RhPt3 (space group Pm-3m) was studied in r2SCAN, where its EPC constant λ equals 0.586 and its electron mean free path (EMFP) at 300 K equals 4.498 nm.
TaH (space group Cccm, orthorhombic) was studied in r2SCAN, where its EPC constant λ equals 0.288 and its electron mean free path (EMFP) at 300 K equals 16.40 nm.
Within r2SCAN, CuGeTe (space group Pmn21) is found to have an EPC constant λ of 0.688 and an electron mean free path (EMFP) at 300 K of 4.809 nm.
MgZnAl (space group Cmcm) was studied in r2SCAN, where its EPC constant λ equals 0.540 and its electron mean free path (EMFP) at 300 K equals 10.88 nm.
Within r2SCAN, RuB2-type OsB$_{2}$ is found to have an EPC constant λ of 0.486 and an electron mean free path (EMFP) at 300 K of 6.828 nm. Measurements on it find an electron–phonon coupling constant of 0.5 (by McMillan's formula, inverted McMillan formula).
Within r2SCAN, WP2 (space group C2/m) (+3.6% shear strain between [100] and [010]) is found to have an EPC constant λ of 0.376 and an electron mean free path (EMFP) at 300 K of 5.560 nm.
Sc$_{3}$S$_{4}$ (space group I4/mmm, tetragonal) (biaxial ε$_{∥}$ = -0.8%, (100) plane) was studied in r2SCAN, where its EPC constant λ equals 0.252 and its electron mean free path (EMFP) at 300 K equals 9.664 nm.
Within PBEsol, SrAuZn (space group Imma, orthorhombic) (lattice parameters set to SrRhZn values) is found to have an EPC constant λ of 0.477 and an electron mean free path (EMFP) at 300 K of 6.342 nm.
ZrNbWAl9 (space group Fmm2) was studied in r2SCAN (remark: doubtful), where its EPC constant λ equals 0.109 and its electron mean free path (EMFP) at 300 K equals 22.30 nm.
Within PBEsol, PtGaSi (space group F$\bar{4}$3m, cubic) (remark: doubtful: two programs disagree under PBEsol) is found to have an EPC constant λ of 0.681.
Within r2SCAN, NbMo$_{5}$ (space group Cmmm, orthorhombic) is found to have an EPC constant λ of 0.315 and an electron mean free path (EMFP) at 300 K of 14.99 nm.
Cu7In (space group Fm-3m) was studied in r2SCAN, where its EPC constant λ equals 0.206 and its electron mean free path (EMFP) at 300 K equals 22.65 nm.